First-principles data

Sr2FeTaO6 in P21/c, (001) surface, ending in Sr2O2 over 2 O, from the bulk band edges; r2SCAN+U; ionization potential 4.00 eV
DyPS4 in I41/acd, arsenic at the sulfur position (As_S), at (0.09, 0.11, 0.0), Wyckoff 32g, synthesis conditions most conducive to this defect; r2SCAN with HSE06 band edges (remark: further charges may be stable); defect formation energy at mid-gap 1.82 eV
(10-10)-oriented wurtzite zinc oxide surface, outermost layer ZnO, subsurface ZnO, from the bulk band edges; HSE06; ionization potential 7.02 eV [experiment: ionisation energy 7.82 eV ((10-10) face)]
SrCu2(BO3)2 (SCBO) in I4/mcm, (101) face, outermost layer O, subsurface Cu; r2SCAN; height of occupied surface states above the valence-band maximum (VBM) 0.10 eV; offset of the empty surface band minimum below the bulk CBM 0.45 eV; average surface stress (f_xx + f_yy)/2 (positive in tension) 0.0 N/m
(010)-oriented Cs3AsSe4 surface in Pnma, outermost layer Cs, subsurface Se; r2SCAN+rVV10; outward shift δz of outer Cs atoms with respect to mid-slab -0.07 Å
ScSiTe3 in P-31m, (0001) surface, ending in 3 Te over Si, from the bulk band edges; HSE06; ionization potential 5.84 eV
orthorhombic disilicon dinitride oxide, nickel diffusing interstitially, +1 charge state, unpaired electrons: 1; CCSD(T) embedded in RPA+ (remark: The program warned of embedding_open_shell_cut; this method missed its lab check); migration barrier along [0 0 1] 0.19 eV
(101)-oriented chalcopyrite copper iron sulfide surface, outermost layer S, subsurface Fe, S and Fe, from the bulk band edges; HSE06; ionization potential 6.73 eV
(100)-oriented Pr3Mn4Sn4 surface in Immm, outermost layer Pr3Mn4Sn4, subsurface Pr3Mn4Sn4; r2SCAN; surface energy per unit area 1.22 J m⁻²
ordered Ba0.75Sr0.25O in Cmmm, oxygen-site vacancy (V_O), Wyckoff position 4i (0, 0.26, 0); DD-RSH-CAM (remark: further charges may be stable); transition level ε(2+/+) measured from the VBM 3.18 eV; transition level ε(2+/+) measured down from the CBM 1.54 eV
Li4Ca2MgSi2N6 in C2/m, oxygen at the nitrogen position (O_N), 8j position, fractional coordinates 0.18, 0.14, 0.25, at the defect's most favourable allowed chemical potentials; r2SCAN with HSE06 band edges (remark: further charges may be stable); defect formation energy at mid-gap 0.81 eV
(20-1)-oriented Sr2PtIn2 surface in C2/m, outermost layer Sr, subsurface Sr and In; r2SCAN; average surface stress (f_xx + f_yy)/2 (positive in tension) 0.5 N/m
P2N6H10S in P21/c, silicon at the nitrogen position (Si_N), atomic position 4e: 0.01, 0.56, 0.24; DD-RSH-CAM; transition level ε(+/-) measured from the VBM 3.92 eV; transition level ε(+/-) measured down from the CBM 3.39 eV
cerussite (PbCO3) in Pnma, Li on Pb's site; r2SCAN with HSE06 band edges (remark: further charges may be stable); acceptor ionization energy (0/-) 1.30 eV; transition level ε(0/-) measured down from the CBM 3.33 eV
(100)-oriented CaMg2Rh surface in Pnma, outermost layer Ca, subsurface Rh; r2SCAN; E_vac − E_F 2.86 eV
scheelite-type rubidium periodate, chlorine at the oxygen position (Cl_O); r2SCAN with HSE06 band edges; number of unpaired electrons in the +1 charge state 0.00; number of unpaired electrons in the 0 charge state 1; number of unpaired electrons in the -1 charge state 0.00